{"compound": "Ru₃PtGeSi₃", "space_group": "P4mm, No. 99", "method": "SG4", "remark": "doubtful: it includes the strain energy of another functional's geometry", "formation energy from the elements [eV atom⁻¹]": -0.54}
{"compound": "MnCo₄Ni₈", "space_group": "C2/m, No. 12", "method": "r²SCAN", "formation energy from the elements [eV atom⁻¹]": -0.03}
{"compound": "V₃Se₄", "space_group": "C2/m, No. 12", "method": "SCAN", "remark": "doubtful: it includes the strain energy of another functional's geometry", "formation energy from the elements [eV atom⁻¹]": -0.90}
{"compound": "NbCu₂", "space_group": "P6/mmm, No. 191", "method": "mBEEF", "remark": "doubtful: it includes the strain energy of another functional's geometry", "formation energy from the elements [eV atom⁻¹]": -0.03}
{"compound": "Zn5SSe2Te2", "space_group": "Cm", "method": "r2SCAN+D3(BJ)-ATM+SOC", "remark": "doubtful: it includes the strain energy of another functional's geometry", "formation energy from the elements [eV atom⁻¹]": -0.72}
{"compound": "MgCd3B8", "space_group": "P6/mmm", "method": "HSE", "remark": "doubtful: it includes the strain energy of another functional's geometry", "formation energy from the elements [eV atom⁻¹]": 0.38}
{"compound": "Mn₄PSbAs₂", "space_group": "Cm, No. 8", "method": "GGA-PBEsol", "formation energy from the elements [eV atom⁻¹]": -0.27}
{"compound": "Mg₂Y₂Cu", "space_group": "Ibam, No. 72", "method": "SevenNet-0 (machine-learned potential)", "formation energy from the elements [eV atom⁻¹]": -0.11}
{"compound": "Sc4Hf5ZrCo4", "space_group": "P1", "method": "PET-OMat-S (machine-learned potential)", "formation energy from the elements [eV atom⁻¹]": -0.25}
{"compound": "AgCuAl2Te4", "space_group": "I-42m", "method": "r²SCAN", "formation energy from the elements [eV atom⁻¹]": -0.41}
{"compound": "W₂Cr₂CN₃", "space_group": "P6̄m2, No. 187", "method": "r²SCAN", "formation energy from the elements [eV atom⁻¹]": -0.23}
{"compound": "Ru₅Ni₃", "space_group": "P3m1, No. 156", "method": "HSE", "remark": "doubtful: it includes the strain energy of another functional's geometry", "formation energy from the elements [eV atom⁻¹]": 0.19}
{"compound": "Ti₈V₄Pd₃Au", "space_group": "Cm, No. 8", "method": "PET-OMAD-S (machine-learned potential)", "formation energy from the elements [eV atom⁻¹]": -0.30}
{"compound": "Pb₆S₂Te₃Se", "space_group": "C2, No. 5", "method": "HSE", "formation energy from the elements [eV atom⁻¹]": -0.49}
{"compound": "NbW2S4Te2", "space_group": "Cm", "system": "sheet, 1 layer", "method": "rVV10", "formation energy from the elements [eV atom⁻¹]": -0.58}
{"compound": "lutetium phosphate", "space_group": "P4/nbm, No. 125", "method": "r²SCAN", "formation energy from the elements [eV atom⁻¹]": -3.16, "expt.": "LuPO4 (I41/amd): formation enthalpy = -1956 kJ/mol (powder, 298.15 K, oxide-melt solution calorimetry)"}
{"compound": "Ge₂SnCl₄F₄", "space_group": "C2/m, No. 12", "method": "HSE", "remark": "doubtful: it includes the strain energy of another functional's geometry", "formation energy from the elements [eV atom⁻¹]": -1.56}
{"compound": "CdIn₂SnAs₄", "space_group": "I4̄2m, No. 121", "method": "GGA-PBEsol", "formation energy from the elements [eV atom⁻¹]": -0.14}
{"compound": "Ru₂Ni₆SiGe₃", "space_group": "Pm, No. 6", "method": "GGA-PBEsol", "formation energy from the elements [eV atom⁻¹]": -0.39}
{"compound": "SrCa8Bi6", "space_group": "R-3", "method": "HSE", "remark": "doubtful: it includes the strain energy of another functional's geometry", "formation energy from the elements [eV atom⁻¹]": -0.98}
{"compound": "Zr₂Mo₃Ge₄", "space_group": "P2₁/c, No. 14", "method": "r²SCAN", "formation energy from the elements [eV atom⁻¹]": -0.49}
{"compound": "Hf₂Ni₂Ga", "space_group": "P4/mbm, No. 127", "method": "SevenNet-0 (machine-learned potential)", "formation energy from the elements [eV atom⁻¹]": -0.61}
{"compound": "Y₆GaAs₂", "space_group": "P6̄2m, No. 189", "method": "r2SCAN+SOC", "remark": "doubtful: it includes the strain energy of another functional's geometry", "formation energy from the elements [eV atom⁻¹]": -0.88}
{"compound": "GaAl₂B₂As₅", "space_group": "R3m, No. 160", "method": "r²SCAN", "formation energy from the elements [eV atom⁻¹]": -0.18}